Q: What does r2SCAN give for Ni₁₂Eu₂P₇ (space group P6̄)?
A: The cell volume per atom is 12.5 A^3/atom.

Task: estimate the HSE06 result for C₁₄H₈S₂ (space group P2₁/c).
Answer: calculated E_gap 3.37 eV
Measurements on it find an optical gap of 3.25 eV (powder, absorption edge in diffuse reflectance).

Q: What does r²SCAN+rVV10 give for V₂HfSe₆ (space group C2/m)?
A: The site-resolved magnetic moment (V) is 1.28 Bohr magnetons.

Task: estimate the r2SCAN result for Zn₄Pt₂Ni₃ (space group C2/m).
Answer: DOS at EF with SOC 0.48 per eV per atom and cohesive energy Ec including the spin-orbit interaction 3.65 eV atom⁻¹

Task: estimate the r2SCAN result for Au₅LaS₄ (space group P1̄).
Answer: energy offset between the first and second valence bands 0.62 eV

Q: What does r2SCAN give for Zn₂RhGe (space group P6₃/mmc)?
A: The Rh 4d electron count per atom (filled states) is 8.6, the centroid of the occupied Rh 4d PDOS (EF = 0) is -3.12 eV, the Zn 3d electron count per atom (filled states) is 10, the centroid of the occupied Zn 3d PDOS (EF = 0) is -7.52 eV, the Ge 4s electron count per atom (filled states) is 1.5 and the centroid of the occupied Ge 4s PDOS (EF = 0) is -9.36 eV.

Q: What does r²SCAN+rVV10 give for NaH₇S₄O₁₆ (space group P1)?
A: The energy offset between the first and second valence bands is 0.06 eV.

Task: estimate the r2SCAN result for UCd₂Tl₂O₆ (space group C2/m).
Answer: enthalpy of formation -1.81 eV atom⁻¹

Q: What does r2SCAN give for Rb₃EuB₂O₆ (space group Pnnm)?
A: The mean Bader basin volume V_Bader of Rb is 24.6 Å³, the mean Bader basin volume V_Bader of Eu is 15.4 Å³, the mean Bader basin volume V_Bader of B is 1.8 Å³ and the mean Bader basin volume V_Bader of O is 16.8 Å³.

Q: What does r2SCAN give for AlNi₂Mg₂ (space group Immm)?
A: The unscreened free-carrier plasma energy ħω_p is 5.96 eV, the lowest bare plasma energy over all polarisations is 4.57 eV, the lowest bulk plasmon energy is 14.72 eV, the plasmonic figure of merit −ε′/ε″ at 633 nm is 0.30, the absorptance averaged over the solar spectrum in the opaque limit is 36 % and the daylight transmission at 10 nm thickness is 31 %.

Q: What does r²SCAN+rVV10 give for MgSr₂Cl₆ (space group P2₁/c)?
A: The mean Bader basin volume V_Bader of Sr is 18.3 Å³, the mean Bader basin volume V_Bader of Mg is 5.3 Å³ and the mean Bader basin volume V_Bader of Cl is 30.3 Å³.

Q: What does r²SCAN+rVV10 give for C₁₃H₁₃Br₃O₃ (space group P1̄)?
A: The conduction-band effective mass at 3° to the b direction is 3.1 m₀ and the conduction-band effective mass at 17° from the normal to the (001) plane is 33 m₀.

Task: estimate the r2SCAN result for Sc2CuAl9 (space group P4/mmm).
Answer: intraband plasma frequency 4.65 eV, √⟨v_F²⟩ 6.46 ×10⁵ m/s, figure of merit ρ0λ 16.5 ×10⁻¹⁶ Ω m², ωp,min 3.60 eV, Drude plasma energy (maximum over directions) 5.09 eV and figure of merit ρλ along the optimal transport axis 14.3 ×10⁻¹⁶ Ω m²

Q: What does r2SCAN give for AuPdV (space group C2/c)?
A: The calculated SOC-corrected band gap is 0.00 eV.

Task: estimate the r2SCAN result for BaAgInSn2 (space group I4mm).
Answer: 400–700 nm absorption cross section per volume of a sphere in water in the small-particle limit 17 μm²/μm³ and 700–1350 nm absorption cross section per volume of a sphere in water in the small-particle limit 5.2 μm²/μm³

Q: What does r²SCAN shifted to the HSE06 gap + spin-orbit coupling give for PbSrSe₂ (space group P4/mmm)?
A: The calculated blueshift of the absorption onset from the bandgap is 0.13 eV, the threshold energy for direct absorption of 10 per micrometer is 1.56 eV, the coefficient of direct absorption for 589 nm light is 26 per μm and the maximum theoretical PV efficiency for a 0.5-micrometer-thick absorber (direct absorption only) is 13.6 %.

Task: estimate the r2SCAN result for Pt₂Mg₂Y (space group Cmc2₁).
Answer: intraband plasma frequency 3.76 eV, √⟨v_F²⟩ 5.00 ×10⁵ m/s, figure of merit ρ0λ 18.3 ×10⁻¹⁶ Ω m², ωp,min 3.63 eV, Drude plasma energy (maximum over directions) 3.96 eV and figure of merit ρλ along the optimal transport axis 16.6 ×10⁻¹⁶ Ω m²

Q: What does r2SCAN give for EuZrB₂O₆ (space group R3̄)?
A: The cell volume per atom is 12.2 A^3/atom.

Q: What does r²SCAN+U give for barium cuprate (space group C2/m)?
A: The mean Bader basin volume V_Bader of Ba is 26.0 Å³, the mean Bader basin volume V_Bader of Cu is 24.8 Å³ and the mean Bader basin volume V_Bader of O is 18.6 Å³.

Task: estimate the r2SCAN result for AlPdNb (space group Cmcm).
Answer: dNN(Pd–Al) 2.67 angstrom and smallest niobium–niobium separation d_min 2.68 angstrom

Q: What does r²SCAN+rVV10 give for C7H7MnN7O (space group Cc)?
A: The C44 is 5.0 GPa, the C55 is 8.9 GPa, the C66 is 12.9 GPa, the C15 is 1.8 GPa, the C25 is -1.9 GPa and the C35 is 4.3 GPa.

Task: estimate the r2SCAN result for AuRa₂ (space group Pnnm).
Answer: EFG tensor eigenvalue Vzz for Ra 13.0 ×10²¹ V/m² and Ra-site field-gradient asymmetry parameter 0.77

Task: estimate the r2SCAN result for Sc3NiPd2 (space group P4/mmm).
Answer: mean Bader basin volume V_Bader of Sc 10.9 Å³, mean Bader basin volume V_Bader of Ni 21.3 Å³ and mean Bader basin volume V_Bader of Pd 24.4 Å³

Q: What does r2SCAN give for calcium tungstate (space group Cmc2₁)?
A: The electron density-of-states effective mass is 3.1 m₀, the effective density of states in the conduction band at 300 K is 1.4e+20 per cm³, the spacing of the two lowest CBs is 0.00 eV, the hole effective mass is 3.4 m₀, the density-of-states mass md* for holes is 9.7 m₀ and the VB effective density of states at 300 K is 7.5e+20 per cm³.